First-principles data

Q: What does HSE06 give for TaSiGe (space group P3212) (remark: without LO-TO splitting)?
A: The highest-frequency Γ mode without LO–TO splitting is 369 1/cm.

Task: estimate the HSE06 result for Sc4As3Te (space group Cmmm).
Answer: formation energy -1.55 eV/atom

Q: What does HSE06 give for K2AsBr5 (space group C2)?
A: The calculated smallest direct gap is 2.903 eV.

Task: estimate the HISS+SOC result for AuSn2 (space group Pnnm).
Answer: electronic DOS in a window of about ±0.2 eV centered on the Fermi energy 0.239 states/eV per atom

Q: What does LDA give for Li2LaAlO4 (lithium lanthanum aluminum oxide) (space group I-42m) (+2.4% biaxial strain in (110), no Poisson relaxation)?
A: The E(ε) − E(0) is 9.935 meV atom⁻¹ and the mean biaxial stress (tension positive) is 6.096 GPa.

Task: estimate the PBEsol result for Cs2Pt3Se4 (cesium platinum selenide) (space group Fmmm).
Answer: formation energy -0.70 eV/atom

Task: estimate the PET-OMat-S (machine-learned potential) result for ordered Sn0.875Ge0.125 (space group Cm) (at a pressure of 2 GPa).
Answer: mean atomic volume 33.4 Å³/atom

Task: estimate the PBEsol result for intermetallic Li3LaBi2 (space group P-3m1).
Answer: formation energy -0.77 eV/atom

Task: estimate the r²SCAN result for ordered CaTe0.25Se0.75 (space group R-3m) (with the lattice vectors of Sr4TeSe3).
Answer: frequency of the lowest Γ-point optical mode (negative values denote imaginary frequencies) 48.12 1/cm, average high-frequency dielectric constant 5.048, polarization-averaged long-wavelength refractive index 2.247 and optical birefringence (extraordinary minus ordinary) -0.006

Task: estimate the PET-OMat-S (machine-learned potential) result for intermetallic CoIrNi4Cu2 (space group I4/mmm).
Answer: bulk elastic modulus 187 GPa

Task: estimate the PBEsol result for 8H-ZnS (remark: without LO-TO splitting).
Answer: highest-frequency Γ mode without LO–TO splitting 339 1/cm
Experiment gives ZnS (F-43m) a highest zone-centre phonon of 277.5 cm⁻¹ (16 K, Raman scattering).

Q: What does LDA give for SiI4 (space group I-42m)?
A: The mean atomic volume is 38.4 Å³/atom.
When SiI4 (Pa-3) is measured, the volume is 42.98 Å³/atom (diffraction).